formula	symmetry	case	measured	method	result
wolframite indium tantalate	P2/c	point defect S_i	-	the study of a defect (r2SCAN, against HSE06's band edges)	defect formation energy (DFE) with EF at the center of the band gap, under defect-favoring growth conditions 4.56 eV; interstitial formation energy at mid-gap (elemental reference) 4.56 eV
ZnBaOSe	P63mc	(10-10) surface plane	-	DFT (r2SCAN)	surface energy σ 0.42 J/m2
CdCa2SrO4	Cmmm	-	-	DFT (r2SCAN)	cell volume per atom 14.4 Å3/atom
In4Sr9H	I4/m	-	-	r2SCAN+rVV10	cell volume per atom 35.8 Å3/atom
Al6C3N2	R-3m	-	-	DFT (r2SCAN)	shear modulus G 125 GPa; Young modulus 308 GPa
MgPdZn2	I4/mmm	start: r²SCAN	-	G0W0@r2SCAN	quasiparticle renormalization factor Z at EF from G₀W₀ on top of r²SCAN 0.74; G0W0 band narrowing at the Fermi level (r2SCAN starting point) -2 %; occupied quasiparticle bandwidth from one-shot GW on r2SCAN 9.73 eV
GaCuTi2	P4/mmm	(211) surface plane	-	DFT (PBEsol)	vacuum work function 4.09 eV
Rb2Tl2V2O7	P-3m1	-	-	r2SCAN+U	density ρ 5.40 g/cm³; energy relative to competing phases -28 meV per atom
K2ZnGeTe4	I-42m	-	-	hybrid DFT (HSE06)	calculated electronic band gap 1.12 eV
Ta2O5	Pmmn	-	Ta2O5 (Pmmm): volume 12.73 Å³/atom (diffraction)	DFT (r2SCAN)	cell volume per atom 13.8 Å3/atom
Zr4Sc2N3	P42/mnm	-	-	hybrid DFT (HSE06)	calculated electronic band gap 0.00 eV
CuSbS	Pnma	-	-	DFT (r2SCAN)	ΔEf -0.20 eV/atom
Ta3CuO8	C2/m	-	-	r2SCAN+rVV10	ΔEf -2.59 eV/atom
In7Pt2Np	I4/mmm	-	-	DFT (r2SCAN)	cell volume per atom 23.1 Å3/atom
CuAg2AsSe4	I-42m	-	-	hybrid DFT (HSE06)	calculated direct band gap 0.05 eV; calculated band gap with SOC 0.00 eV
Ga2Ta5Ge	I4/mcm	-	-	DFT (r2SCAN)	bulk modulus K 200 GPa